B5N4As (I-4, no. 82) was studied in PET-OMAD-S (machine-learned potential), where its elastic constant C44 equals 316.4 GPa, its isotropic Poisson ratio (VRH) equals 0.152, its calculated Vickers hardness (empirical relation) equals 39.94 GPa, its polycrystalline longitudinal sound velocity equals 12.32 km/s, its transverse acoustic velocity v_T in polycrystalline form equals 7.891 km/s and its elastic-constant Debye temperature T_D equals 1335 K. Within evGW0@r²SCAN, CaCu2SiO4 (I-42m) (remark: doubtful: differences from other cells or methods may come from unequal k-meshes, smearings or other settings) is found to have a calculated E_gap of 2.0 eV. Within r²SCAN+D3(BJ), alpha-Bi2Te3 (at a pressure of 6 GPa) is found to have a minimum optical phonon frequency ω_min at the Γ point (imaginary modes negative) of 49.43 cm-1, a lattice thermal conductivity (κ_xx + κ_yy + κ_zz)/3 at 300 K of 4.079 W/m-K, a phonon thermal conductivity perpendicular to the c-axis at 300 K of 4.084 W/m-K, a κ_L along the c axis at 300 K of 4.069 W/m-K and a mean phonon thermal conductivity κ_ph at 300 K, excluding phonon-isotope scattering of 4.124 W/m-K. When Bi2Te3 (R-3m) is measured, the thermal conductivity is 2 W/(m K) (single crystal, 2.3e+19 carriers per cm³, in the basal plane, 300 K, n-type). When Bi2Te3 (R-3m) at ambient pressure is measured, the thermal conductivity is 1.29 W/(m K) (single crystal, along c). When Bi2Te3 (tetradymite, R-3m) at ambient pressure is measured, the thermal conductivity is 3 W/(m K) (300 K). Within PBEsol, ordered Mg0.5Zn0.5Se (Pmn2_1, no. 31) is found to have a directionally averaged hole effective mass (harmonic mean) of 0.401 m0, an isotropic shear modulus μ (Hill approximation) of 16.00 GPa, a Hill-averaged Young's modulus of 40.43 GPa, a highest zone-center phonon frequency of the computed cell of 309.6 cm-1, a MgSe–ZnSe mixing energy (P42/mnm endmembers as reference) of 12.73 meV/atom and a polycrystalline longitudinal sound velocity of 3.463 km/s. Within r²SCAN, KIrS2 (R3m, no. 160) is found to have a directionally averaged hole effective mass (harmonic mean) of 0.997 m0. KRhTe2 (R-3m, no. 166) was studied in r²SCAN, where its volume equals 28 A^3/atom. Within HSE06, V5Ni (Cmmm, no. 65) is found to have a D(E) averaged from about 0.2 eV below to about 0.2 eV above E_F of 0.672 states/eV per atom, an isotropic shear modulus μ (Hill approximation) of 63.12 GPa, a Hill-averaged Young's modulus of 172.1 GPa, an isotropic Poisson ratio (VRH) of 0.363, a polycrystalline longitudinal sound velocity of 6.521 km/s and a transverse acoustic velocity v_T in polycrystalline form of 3.020 km/s. Within PBEsol, Cu2CdSnTeS3 (Cm, no. 8) is found to have a transverse acoustic velocity v_T in polycrystalline form of 2.080 km/s and an elastic-constant Debye temperature T_D of 246.0 K. Within r²SCAN, SrCaZnBi2 (Cmc2_1, no. 36) is found to have a theoretical density of 6.464 g cm⁻³, an average nearest-neighbor distance of 3.014 Å, a unit-cell parameter a of 4.707 Å, a cell parameter along the b axis of 18.01 Å, a c of 7.407 Å and an average nearest-neighbor distance around Bi (CN = 2) of 2.852 Å. GeSi5 (P3m1, no. 156) ((0001)-plane biaxial strain: -2.25%) was studied in GLLB-SC, where its calculated E_gap equals 0.7 eV. Within HSE06, Ca4PBiBrCl (P2/m, no. 10) is found to have a theoretical density of 3.587 g cm⁻³, an average nearest-neighbor distance of 2.971 Å, a unit-cell parameter a of 7.562 Å, a cell parameter along the b axis of 4.380 Å, a c of 7.757 Å and a conventional unit cell angle β of 111.7 deg. Within r²SCAN+rVV10, CaZrPbO5 (P-1, no. 2) (+2.4% axial strain along [100] at fixed cross-section) is found to have a calculated lowest direct band-gap energy E_dir of 1.990 eV. NbCoRuSi2 (I-4m2, no. 119) (constrained to the NbCoNiSi2 lattice) was studied in HSE12 (remark: doubtful: the cells may be in different spin or electronic states, so their differences needn't come from the stated change; without LO-TO splitting), where its top zone-centre optical mode equals 586 cm-1. Within PET-OMAD-S+D3(BJ) (machine-learned potential), BiSb3Se4Te2 (Cm, no. 8) is found to have an isotropic shear modulus μ (Hill approximation) of 20.91 GPa, a Hill-averaged Young's modulus of 54.86 GPa, a highest zone-center phonon frequency of the computed cell of 186.9 cm-1, a Sb2Se2Te–Bi2Se2Te mixing energy (R3m endmembers as reference) of 3.188 meV/atom and an isotropic Poisson ratio (VRH) of 0.312. CrB2 (R-3m, no. 166) was studied in r²SCAN, where its volume equals 8 A^3/atom. As measured, CrB2 (P6/mmm) has a volume of 7.82 Å³/atom (diffraction). Within PBEsol, ZnTe (R3m) (remark: doubtful) is found to have a mean high-frequency relative permittivity of 8.855 and a n_avg (long-wavelength limit, mean over directions) of 2.976. In experiments on ZnTe (F-43m), the electronic permittivity is 7.28 (300 K) and the refractive index is 2.98 (visible).